alpha-La3Al11: calculated and measured properties

### Formation energy
| source | value | notes |
|---|---|---|
| GGA-PBE | -0.39 eV/atom | calculated |
| r2SCAN meta-GGA | -0.414 eV/atom | calculated |
| r2SCAN+rVV10 | -0.415 eV/atom | calculated |
| measured | -574 kJ/mol, or -0.425 eV per atom | formation enthalpy, give or take 0.021, by direct calorimetry |
| measured | -574 kJ/mol, or -0.4249 eV/atom | formation enthalpy, powder, direct calorimetry |